DFT results

ZrIrPtAu (No. 47)
functional: DFT (LDA)
volume per atom: 16.0 Å³ per atom

La2VNiO6 (R-3)
functional: DFT (r2SCAN)
remark: not the ground state
volume per atom: 11.8 Å³ per atom

TiWPtAl3 (No. 38), under uniaxial strain of -2% in the [010] direction
functional: r2SCAN+SOC
volume per atom: 15.0 Å³ per atom

MgHgS2 (No. 166)
functional: hybrid DFT (HSE06)
volume per atom: 24.3 Å³ per atom

half-Heusler HfPtGe (No. 216)
functional: DFT (r2SCAN)
volume per atom: 19.3 Å³ per atom

TlIn4IBr4 (No. 44)
functional: DFT (PBEsol)
volume per atom: 35.5 Å³ per atom

Cs2NaInH6 (No. 225), P = 3 GPa
functional: DFT (r2SCAN)
volume per atom: 15.7 Å³ per atom

InS (C2/m)
functional: HSE06+D3(BJ)
volume per atom: 25.4 Å³ per atom
experiment: InS (Pnnm): volume = 23.29 Å³/atom (diffraction)

VCrPt4 (No. 47), under uniaxial strain of +3% in the [010] direction
functional: DFT (r2SCAN)
remark: doubtful
volume per atom: 14.7 Å³ per atom

Mg2NiO3 (No. 71), under uniaxial strain of -0.5% in the [100] direction
functional: OFR2
volume per atom: 9.1 Å³ per atom

In2AlGa3As4Sb2 (Cm)
functional: PBE0+SOC
volume per atom: 26.7 Å³ per atom

Rb4AuHCl2 (No. 10)
functional: MACE-MPA-0 (machine-learned potential)
volume per atom: 36.9 Å³ per atom

PbO2 (No. 87)
functional: DFT (r2SCAN)
volume per atom: 17.7 Å³ per atom
experiment: PbO2 (P42/mnm): volume = 13.88 Å³/atom (diffraction)

Zn2Si (No. 166)
functional: AM05
volume per atom: 15.8 Å³ per atom

Mg2RhAlIn2 (C2/m)
functional: DFT (r2SCAN)
volume per atom: 19.5 Å³ per atom

NaK2TlBr4 (No. 65)
functional: MACE-MPA-0 (machine-learned potential)
volume per atom: 35.4 Å³ per atom

Cu2CdSiS2Se2 (No. 42), P = 1 GPa
functional: hybrid DFT (HSE06)
volume per atom: 20.7 Å³ per atom

Pb3GeSn2 (No. 156)
functional: LAK
volume per atom: 39.7 Å³ per atom

SrAgAsO4 (Cmcm)
functional: Hartree-Fock
volume per atom: 16.0 Å³ per atom

RbKTl2Br4 (No. 10)
functional: DFT (PBEsol)
volume per atom: 36.6 Å³ per atom

Nb2Co2NiAl (No. 10)
functional: SG4
volume per atom: 13.1 Å³ per atom

TiIr5P (No. 123)
functional: mBEEF
volume per atom: 13.9 Å³ per atom

AlSb (F-43m), -3.6% biaxial strain in the (001) plane
functional: PET-MAD-S 1.6 (machine-learned potential)
volume per atom: 28.4 Å³ per atom
experiment: unstrained AlSb (F-43m): volume = 28.86 Å³/atom (diffraction)

BaSrV2O7 (No. 5)
functional: r2SCAN+D3(BJ)
volume per atom: 17.1 Å³ per atom